ScTlS2O8 (P-3m1) by DFT (PBEsol) => formation enthalpy -1.96 eV per atom
Co1 W5 (Cmmm) by r2SCAN meta-GGA => crystallographic density Dx 17.77 g cm⁻³, ⟨dNN⟩ 2.680 Å, unit-cell edge length a 4.389 Å, lattice parameter b 13.15 Å, cell length c 3.167 Å, average distance from the W site to its 14 nearest neighbors 2.887 Å
Cd2 Mg4 S5 Se1 (P3m1) by PET-OMat-S (machine-learned potential) => bulk modulus K 52 GPa
Mg2GaO4 (I4/mmm) by DFT (PBEsol) => DOS within ~0.2 eV of EF 0.686 states/eV per atom
CuAlSnSe4 (Imma) by r2SCAN meta-GGA => unit-cell edge length a 7.559 Å, lattice parameter b 7.682 Å, cell length c 10.76 Å, crystallographic density Dx 5.582 g cm⁻³, ⟨dNN⟩ 2.488 Å
Ba2FeTaO6 (P4/mmm) by DFT-LDA (remark: not the ground state; doubtful: it includes the strain energy of another functional's geometry) => formation enthalpy -3.07 eV per atom
2H-copper aluminum dioxide (P6_3/mmc) by r2SCAN meta-GGA => volume per atom 9.9 Å³ per atom; vs measured: volume 9.99 Å³/atom (diffraction)
PbPtO4 (I41md), on the lattice of SnPtO4 by B3PW91 => calculated Eg (direct) 2.721 eV